First-principles data

- Na₂GeO₂Te [Cmc2₁]: r2SCAN meta-GGA volume 19.7 Å³ per atom
- LiTl₂Br₆ [P-1]: r2SCAN+rVV10 volume 29.9 Å³ per atom
- MgCrN₂ [I-42d]: r2SCAN+rVV10 volume 11.6 Å³ per atom
- CsCr₅Se₈ [Immm]: r2SCAN meta-GGA volume 22.6 Å³ per atom
- LiYCo₂Ni₂ [Imm2]: r2SCAN meta-GGA volume 13.9 Å³ per atom
- ScNiAs [R3m], spin-restricted: r2SCAN meta-GGA volume 15.9 Å³ per atom
- PdCl₂ (palladium dichloride) [P4₂/nmc]: r2SCAN+rVV10 volume 22.9 Å³ per atom [observed: PdCl2 (Pnnm): volume = 23.33 Å³/atom (diffraction)]
- MgSO3·5H2O [P1]: r2SCAN+rVV10 volume 8.3 Å³ per atom
- Ga(OH)F2 [Ima2]: r2SCAN+rVV10 volume 9.9 Å³ per atom
- ZrTa2Os3Si3 [Ima2]: DFT (PBE) volume 15.3 Å³ per atom
- Fe₂Mo₄O₁₅ [P-6]: r2SCAN+U volume 22.3 Å³ per atom
- ScHfTaO₆ [Cc]: DFT (PBE) volume 13.8 Å³ per atom
- Cs₂CuFeO₄ [I-4]: r2SCAN+rVV10 volume 17.6 Å³ per atom
- Rb2KCrO4 [P21]: r2SCAN+U volume 19.1 Å³ per atom
- CaH(NH2) [Pnma]: r2SCAN meta-GGA volume 12.0 Å³ per atom
- Si₂O(SO₄)₃ [R-3c]: r2SCAN meta-GGA volume 16.2 Å³ per atom
- TbMg₇ [R-3m]: DFT (PBE) volume 23.8 Å³ per atom
- RbTlBr₃ [Fm-3m]: HSEsol volume 38.1 Å³ per atom
- Ba₂MgBr₆ [Fm-3m]: DFT (PBE) volume 31.3 Å³ per atom
- MgSiF₆ (magnesium silicofluoride) [R-3]: r2SCAN meta-GGA volume 11.2 Å³ per atom
- LiTiPtGa [P4/nmm]: r2SCAN meta-GGA volume 15.0 Å³ per atom
- Fe₃ScO₆ [R3]: r2SCAN meta-GGA volume 10.4 Å³ per atom
- CoVO₄ [Imma]: r2SCAN+U volume 9.4 Å³ per atom
- LuHfO₃F [P2₁]: HSE06 hybrid DFT volume 11.9 Å³ per atom
- K₂ThF₆ [P-31m]: PBE0 volume 20.9 Å³ per atom
- KRh(PO₄)₂ [C2/m]: r2SCAN meta-GGA volume 13.6 Å³ per atom
- half-Heusler YPdSb: DFT (PBE) volume 24.0 Å³ per atom
- TiFe₂Co₅ [P4/mmm]: r2SCAN meta-GGA volume 11.7 Å³ per atom
- La2NiWO6 [P21/c]: r2SCAN meta-GGA volume 12.6 Å³ per atom
- Cu₃SbS₃ [R-3]: r2SCAN meta-GGA volume 19.9 Å³ per atom [observed: Cu3SbS3 (I-43m): volume = 19.51 Å³/atom (diffraction)]
- Co₂CuGe₂ [Pmma]: r2SCAN meta-GGA volume 12.6 Å³ per atom
- pyrite-type magnesium ditelluride: HSEsol volume 28.5 Å³ per atom [observed: volume = 28.89 Å³/atom (diffraction)]